r2SCAN run on orthorhombic La₂TiO₅ finished: volume = 15.5 Å3/atom [measured: volume = 15.46 Å³/atom (293 K, diffraction)]